Calculated properties

LDA (VWN) predicts that SnInAg (P6_3mc) has a theoretical energy band gap of 0.00 eV.
DFT-HSE06 gives AuKSe2 (P4/mbm) a theoretical energy band gap of 1.75 eV.
mBEEF predicts that PtCo2Ti (P4/mmm) (-1.5% biaxial strain in the (001) plane) (remark: doubtful) has a theoretical energy band gap of 0.00 eV.
DFT-HSE06 predicts that CuCs3F6 (P-1) (at 4 GPa) has a theoretical energy band gap of 3.94 eV.
DFT-HSE06 gives Cd3HgSTe3 (P3m1) (-1.5% uniaxial strain along [11-20]) a theoretical energy band gap of 0.31 eV.
DFT-HSE06 gives RbI (P63/mmc) a theoretical energy band gap of 4.73 eV. Measurements on RbI (rocksalt, Fm-3m) find a band gap of 6.1 eV.
DD-RSH-CAM predicts that ScYSrTe4 (P2/m) (+0.8% biaxial strain in the (001) plane) has a theoretical energy band gap of 1.56 eV.
SCAN+rVV10 gives CoZn3N (P4/mmm) (-2% uniaxial strain along [001]) a theoretical energy band gap of 0.00 eV.
DFT-HSE06 predicts that VSi (Pnma) has a theoretical energy band gap of 0.00 eV.
DFT-HSE06 predicts that LaPdNiP2 (I-4m2) has a theoretical energy band gap of 0.00 eV.
GW (G0W0@r2SCAN) predicts that 15R-ZnS (R3m) has a theoretical energy band gap of 3.58 eV. When ZnS (sphalerite, F-43m) is measured, the band gap is 3.54 eV (298 K).
DFT (LDA) predicts that InS (R3m) (on the lattice of InSe) has a theoretical energy band gap of 0.27 eV. Experiment gives unstrained InS (orthorhombic, Pnnm) a band gap of 2.07 eV (4.2 K).
mTASK gives NaLuS2 (R-3m) a theoretical energy band gap of 3.76 eV.
DFT-HSE06 gives AlMgBa4 (P4/mmm) (on the lattice of Ba4MgIn) a theoretical energy band gap of 0.00 eV.
DFT-HSE06 gives InScY2N4 (Cmmm) (-1% uniaxial strain along [010]) a theoretical energy band gap of 1.89 eV.
GW (G0W0@PBE) gives TiSi2C3 (P3m1) (at 10 GPa) a theoretical energy band gap of 1.70 eV.
DFT (LDA) predicts that K3Na2AgTe3 (Amm2) has a theoretical energy band gap of 0.98 eV.
DFT-HSE06 predicts that Zr3As2O3 (Cmcm) has a theoretical energy band gap of 0.76 eV.
DFT-PBEsol predicts that Rh5Mo3 (Amm2) has a theoretical energy band gap of 0.00 eV.
optB86b-vdW predicts that AlIrPt2Co2 (P4mm) has a theoretical energy band gap of 0.00 eV.
DFT-HSE06 gives Al6PdY2 (P-3m1) a theoretical energy band gap of 0.00 eV.
PBEsol+DMFT predicts that FeRuSrB2 (I-4m2) has a theoretical energy band gap of 0.00 eV.
DFT (LDA) gives BiGa2AgSe2 (I-4m2) a theoretical energy band gap of 0.00 eV.
DFT-r2SCAN gives Hf4SbAs3Bi4 (I4mm) a theoretical energy band gap of 0.00 eV.
DFT-HSE06 predicts that ZnSnS2 (R3m) (+0.75% biaxial strain in the (0001) plane) has a theoretical energy band gap of 1.60 eV.
DFT-HSE06 predicts that ThCr2Si2-type Co2LaP2 has a theoretical energy band gap of 0.00 eV. As measured, it has a band gap of 0 eV (a metal, no gap).
CAM-B3LYP predicts that Ga6In2Se7S (P3m1) (-0.5% biaxial strain in the (0001) plane) has a theoretical energy band gap of 4.10 eV.
LDA+SOC gives alpha-YC2 (+2% uniaxial strain along [110]) a theoretical energy band gap of 0.00 eV. Experimentally, unstrained YC2 (I4/mmm) has a band gap of 0 eV (a metal, no gap).
mBEEF predicts that SrCuBi (I41md) has a theoretical energy band gap of 0.00 eV.
TPSSh predicts that K2TeBr4I2 (I4/m) (+3% biaxial strain in the (001) plane, other dimensions held) has a theoretical energy band gap of 2.46 eV.
r2SCAN+SOC predicts that SrAgPdGe2 (I-4m2) has a theoretical energy band gap of 0.00 eV.
DFT-PBEsol gives Mg2SiO4 (I-42d) (at 6 GPa) a theoretical energy band gap of 5.06 eV. Experiment gives Mg2SiO4 (forsterite, Pnma) at ambient pressure a band gap of 8.8 eV.